Calculated properties

formula & symmetry & system & functional & remark & result & experiment \\
\hline
cubic ZrAu₂Ga & Fm3̄m, No. 225 & (110) surface plane, film 11.6 angstroms in thickness & r²SCAN & - & density of states within about 0.2 eV of the Fermi level 0.511 states/eV per atom & - \\
tetragonal Y₂Pd₄ZnSi₃ & P4̄m2, No. 115 & - & optPBE-vdW & - & density of states within about 0.4 eV of the Fermi level 0.531 states/eV per atom & - \\
CoIn2 & - & (101) film, about 8 Å thick, with Fe for the outermost Co & PBEsol+DMFT & - & largest lasting moment of a d shell in the paramagnet 1.480 μB; largest instantaneous moment of a d shell 2.169 μB; mass enhancement of the quasiparticles 3.067 & - \\
tetragonal BaCa₃Se₄ & P4/mmm, No. 123 & (110) surface plane, film 15.3 angstroms in thickness & rev-vdW-DF2 & doubtful: it includes the strain energy of another functional's geometry & surface energy 0.39 J/m2 & - \\
tetragonal Nb₂TiMoC₄ & I4̄m2, No. 119 & (100) surface plane, film 8.8 angstroms in thickness & r2SCAN+D3(BJ)-ATM & - & surface energy 1.73 J/m2 & - \\
tetragonal Sc₂InAlN₄ & P4mm, No. 99 & (110) surface plane, film 11.1 angstroms in thickness & GGA-PBEsol & - & calculated smallest direct gap 0.861 eV & - \\
Si4C & I41/amd & (110) surface, 9.9 Å film & BEEF-vdW & doubtful: it includes the strain energy of another functional's geometry & surface energy 1.22 J/m2 & - \\
FeZn2 & I41/amd & (001) surface, 21.8 Å film & HSE & - & density of states within about 0.2 eV of the Fermi level 0.207 states/eV per atom; spin polarisation near the Fermi level 3.24 %; largest spin moment on one atom 3.030 μB & - \\
Sn2Se3 & R-3m & - & rVV10 & - & elastic constant C33 46.72 GPa; elastic constant C44 2.17 GPa; Poisson's ratio (Hill average) 0.418 & - \\
tetragonal ScPdIn₅ & P4/mmm, No. 123 & Hf_Sc, on 1 of 4 sublattice sites & SevenNet-l3i5 (machine-learned potential) & - & substitution energy 0.84 eV & - \\
hexagonal Mg₁₄InBi & P6̄m2, No. 187 & Inᵢ×, 48-atom supercell, referenced to the pure elements & r²SCAN & doubtful & formation energy 1.73 eV & - \\
tetragonal HfTi₃Nb₂N₆ & P4/mmm, No. 123 & Zr_Hf, on 1 of 4 sublattice sites & r²SCAN & - & density of states within about 0.4 eV of the Fermi level 0.412 states/eV per atom & - \\
hexagonal Mg₂RuIn & P6₃/mmc, No. 194 & (0001) surface plane, film 12.5 angstroms in thickness & rev-vdW-DF2 & doubtful: it includes the strain energy of another functional's geometry & surface energy 1.08 J/m2 & - \\
TaIr2Cu & P4/mmm & neutral Ta-on-Cu antisite, 32-atom cell & r²SCAN & - & density of states within about 0.4 eV of the Fermi level 0.397 states/eV per atom & - \\
monoclinic Sr₂MgPoO₆ & C2/m, No. 12 & Va_Sr×, 30-atom supercell, referenced to the pure elements & r2SCAN+D3(BJ)-ATM & - & formation energy 10.46 eV & - \\
La3BiIn4O12 & Pm & - & HSE & - & energy of mixing from BiInO3 and LaInO3 in the Pnma structure 2.491 meV/atom & - \\
hexagonal MgNi₃ & P6₃/mmc, No. 194 & (0001) surface plane, film 6.2 angstroms in thickness & HSE & - & calculated band gap 0.00 eV & - \\
orthorhombic In₄AlAsSb₄ & Imm2, No. 44 & P_Sb (site 2 of 4), on 1 of 12 sublattice sites & GGA-PBEsol & - & substitution energy -0.20 eV & - \\
monoclinic In₄TeS & C2/m, No. 12 & - & MS-B86bl & doubtful: it includes the strain energy of another functional's geometry & formation energy -0.17 eV/atom & - \\
Ta₂NbP₃ & - & (101̄0)-oriented slab, approximately 10 Å in thickness, {11-20}-oriented in the parent hexagonal frame, molybdenum in place of the outermost tantalum & GGA-PBEsol & - & mean distance to the nearest neighbour 2.453 Å; height between the outermost atoms 8.213 Å; distance from a replaced site to the nearest atom of the rest of the film 2.373 Å & - \\
SiS₂ & - & (010)-oriented slab, ~12 Å thick, outermost S replaced by Te & LDA & - & electron affinity 3.78 eV & - \\
D019 WCo₃ & - & Al_Co, on 1 of 18 sublattice sites & r²SCAN & - & substitution energy -0.25 eV & - \\
cubic TaRuFeAl & F4̄3m, No. 216 & (110) surface plane, film 17.0 angstroms in thickness & LDA & doubtful: it includes the strain energy of another functional's geometry & surface energy 3.07 J/m2 & - \\
Mg2ZnO3 & Cmmm & (010) surface, 6.4 Å film & WC & doubtful: it includes the strain energy of another functional's geometry & surface energy 1.05 J/m2 & - \\
orthorhombic Ta₅Pd & Cmmm, No. 65 & - & GGA-PBEsol & - & volume 17.1 Å³/atom & - \\
orthorhombic Sr₂SnO₄ & Cmce, No. 64 & Y_Sr, on 1 of 8 sublattice sites & LDA & - & calculated widest gap near the Fermi level 2.375 eV; calculated gap between filled and empty levels 0.000 eV & undoped Sr2SnO4 (Cmce): optical gap 4.6 eV (roughly, at an unstated temperature, by optical absorption) \\
trigonal Ca₂Au₆Sb & P3̄m1, No. 164 & (101̄0) surface plane, film 5.5 angstroms in thickness & GGA-PBEsol & - & surface energy 0.88 J/m2 & - \\
tetragonal SrRhGa₃ & I4mm, No. 107 & (100) surface plane, film 8.7 angstroms in thickness & HSEsol & - & density of states within about 0.2 eV of the Fermi level 0.465 states/eV per atom & - \\
orthorhombic BaIrO₂ & Cmcm, No. 63 & - & GGA-PBEsol & - & formation energy -1.62 eV/atom & - \\
alpha-SrCN₂ & - & Ba_Sr, on 1 of 8 sublattice sites & GGA-PBEsol & - & substitution energy 0.24 eV & - \\
NbAu & P4/mmm & - & PET-OMat-S (machine-learned potential) & - & volume 17.7 Å³/atom & - \\
rhombohedral Bi₄Se₂S & R3̄m, No. 166 & - & vdW-DF2 & - & density of states within about 0.4 eV of the Fermi level 0.156 states/eV per atom & - \\